Computed values

Formula & Space group & Theory & Result & observed \\
\hline
trigonal Ti$_{10}$CSb$_6$ & P$\bar{3}$1m & r2SCAN & N(E$_F$) with SOC 0.55 per eV per atom & - \\
monoclinic CrNp$_2$S$_6$ & P2$_1$/c & r2SCAN & mean atomic volume 20 A^3/atom & - \\
orthorhombic La$_2$Pd$_3$Cu$_2$ & Cmcm & r2SCAN & (ρλ)_max (worst transport axis) 32.0 ×10⁻¹⁶ Ω m² & - \\
HfZrZn6 & P-6m2 & r2SCAN & width of the photon-energy range with hyperbolic dispersion 0.00 eV; mean ε2 over 800–2500 nm (interband only, no Drude term) 31 & - \\
orthorhombic Na$_2$PtO$_3$ & Fddd & r2SCAN & modulus of rigidity 65.4 GPa; Young's modulus E 165 GPa; lateral contraction ratio ν 0.26; ρ$_{calc}$ 7.20 g/cm³; bulk modulus of elasticity 115 GPa; elastic anisotropy (universal index) 0.41 & - \\
tetragonal RuAuZn$_2$ & P4/mmm & r2SCAN & N(E$_F$) with SOC 0.58 per eV per atom & - \\
monoclinic LiN$_3$ & C2/m & r2SCAN & modulus of rigidity 17.1 GPa; Young's modulus E 44.9 GPa; lateral contraction ratio ν 0.31; ρ$_{calc}$ 1.90 g/cm³; bulk modulus of elasticity 34.8 GPa; elastic anisotropy (universal index) 8.6 & density = 1.83 g/cm³ (298 K), bulk modulus = 19.1 GPa (equation of state) \\
triclinic C$_9$H$_{11}$ClFNPd & P$\bar{1}$ & HSE06 & calculated energy band gap 4.2 eV & - \\
orthorhombic YTaPt$_2$Sn$_2$ & Pmn2$_1$ & r2SCAN & mean Bader atomic volume of yttrium 15.2 Å³; mean Bader atomic volume of tantalum 16.0 Å³; mean Bader atomic volume of platinum 26.7 Å³; mean Bader atomic volume of tin 23.4 Å³ & - \\
triclinic Li$_3$Ni$_3$MnO$_8$ & P$\bar{1}$ & r2SCAN+U & separation of the two highest valence bands in the VBM spin channel 0.15 eV & - \\
orthorhombic Ag$_3$Se$_2$ & Fdd2 & r2SCAN & formation energy per atom -0.1 eV atom⁻¹ & - \\
triclinic C$_{28}$H$_{22}$CuN$_4$O$_6$ & P$\bar{1}$ & r2SCAN+rVV10 & valence band edge splitting ΔE$_v$ between spin channels 0.16 eV; onset of opposite-spin states above the bottom of the conduction band 0.01 eV & - \\
orthorhombic Nb$_{10}$Ga$_3$Sn$_3$ & Fmm2 & r2SCAN & N_4d(E$_F$) of Nb in states/(eV·Nb atom) 0.88; N_4s(E$_F$) of Ga in states/(eV·Ga atom) 0.018; N_4p(E$_F$) of Ga in states/(eV·Ga atom) 0.16; N_5s(E$_F$) of Sn in states/(eV·Sn atom) 0.020; N_5p(E$_F$) of Sn in states/(eV·Sn atom) 0.14 & - \\
cubic ScNi$_4$Pt & F$\bar{4}$3m & r2SCAN & real permittivity ε′ at 633 nm -8.1; imaginary part of the dielectric function at 633 nm 22 & - \\
C26H26F6N8O6Si & P-1 & r2SCAN+rVV10 & main component V$_{zz}$ of the EFG tensor at Si -1.09 ×10²¹ V/m²; electric field gradient asymmetry η at the silicon nucleus 0.58 & - \\
rhombohedral ScPd$_2$Zn$_9$ & R$\bar{3}$m & r2SCAN & width of the photon-energy range with hyperbolic dispersion 0.00 eV; mean ε2 over 800–2500 nm (interband only, no Drude term) 54 & - \\
Hf4NbSn3 & I4/mcm & r2SCAN & Sn 5p orbital occupancy per atom 3.0; normalized first moment of the occupied Sn 5p projected density of states about E$_F$ -3.19 eV & - \\
trigonal Cs$_3$BaNi$_2$F$_9$ & P$\bar{3}$m1 & r2SCAN+U & formation energy per atom -2.9 eV atom⁻¹ & - \\
monoclinic ordered Mg$_3$In$_{0.5}$Ga$_{1.5}$ & P2$_1$/m & r2SCAN & formation energy per atom -0.1 eV atom⁻¹ & - \\
monoclinic Ba$_2$ZnGe$_2$ & C2/m & r2SCAN & plasma frequency 0.82 eV; rms band velocity at the Fermi level 4.44 ×10⁵ m/s; resistivity–mean free path product (ρλ) 347 ×10⁻¹⁶ Ω m²; smallest principal plasma frequency 0.58 eV; maximum Drude plasma frequency 1.04 eV; ρλ product along the best axis 231 ×10⁻¹⁶ Ω m² & - \\
Fe3Pt & Cmcm & r2SCAN & color coordinate L* 80; redness (a*) -1; CIELAB b* (+ yellow, − blue) 5; CIE 1976 a,b chroma 5 & - \\
orthorhombic Mg$_6$NiFeO$_8$ & Pmmm & r2SCAN+U & dE_g/dP 2.4 meV/GPa; calculated hydrostatic deformation potential of the gap (dE_g/dlnV) -0.42 eV; logarithmic derivative of the magnetic moment with respect to volume 0.10; bulk modulus of elasticity 173 GPa & - \\
perovskite LuGaO3 & Pnma & r2SCAN & m$_e$* 0.41 m₀ & - \\
SnNbSe2 & P-6m2 & r2SCAN & unscreened Drude plasma frequency ħω_p 3.93 eV; lowest unscreened intraband plasma energy over electric-field directions 2.03 eV; energy of the lowest plasmon mode 19.17 eV; solar absorptance of an opaque sample 51 %; visible transmittance T$_{vis}$ at a film thickness of 10 nm 40 %; width of the photon-energy range with hyperbolic dispersion 0.25 eV & - \\